PBEsol predicts that AgBSe2 (Cc) has an average electron effective mass of 0.62 m₀. vdW-DF2 gives MgTi2C (#160) (remark: doubtful: it includes the strain energy of another functional's geometry) a heat of formation of -0.47 eV atom⁻¹. HSE06 predicts that Ba2ZrTiO6 (Fm-3m) (remark: doubtful: it includes the strain energy of another functional's geometry) has a heat of formation of -3.38 eV atom⁻¹. r2SCAN+SOC predicts that ZrAgGa2 (#123) (P = 4.5 GPa) has a mean density of states in a window of roughly ±0.2 eV centred on E_F of 0.322 states/eV per atom and a mean Fermi speed of 6.873 10⁵ m/s. optB86b-vdW predicts that CdSe (#225) (under biaxial strain of +1% in the (001) plane) has a mean density of states in a window of roughly ±0.2 eV centred on E_F of 0.330 states/eV per atom, a mean Fermi speed of 3.925 10⁵ m/s, an energy relative to the unstrained structure of 1.471 meV per atom and an average of the two in-plane principal stresses (tension taken as positive) of 1.221 GPa. PBEsol predicts that Zr4CN2 (#139) (remark: doubtful: two programs disagree under PBEsol) has a heat of formation of -1.41 eV atom⁻¹. HSE06 gives ordered Cs0.5Rb0.5K2TeH (#139) (under uniaxial strain of -4.5% in the [110] direction) a calculated VBM–CBM gap of 3.09 eV. r²SCAN predicts that ordered K0.5Li1.5O (#224) (remark: doubtful: the cell and its end members may not have kept one structure) has an excess enthalpy over a mechanical mixture of Fm-3m Li2O and Fm-3m K2O of 484.2 meV per atom. SCAN+rVV10 gives In2BNSb2 (#8) a cell volume per atom of 21.7 Å³ per atom. PBEsol predicts that CdHg3Te4 (I-42m) (+6.75% shear strain between [001] and [110]) (remark: without LO-TO splitting) has a highest Γ-point phonon frequency of 149 cm^-1. PBEsol gives Y3Au2Ge (#123) a room-temperature resistivity of 61.9 micro-ohm cm. LDA gives CoNi3 (#166) (under biaxial strain of +0.8% in the (0001) plane) a mean density of states in a window of roughly ±0.2 eV centred on E_F of 1.333 states/eV per atom, a mean Fermi speed of 2.722 10⁵ m/s, a DOS spin polarization near E_F of -73.61 % and a maximum spin magnetic moment on a single atom of 1.618 μB. In the lab, unstrained CoNi3 (alloy, Fm-3m) shows an ordered moment of 1.9 μB (for Co, neutron diffuse scattering).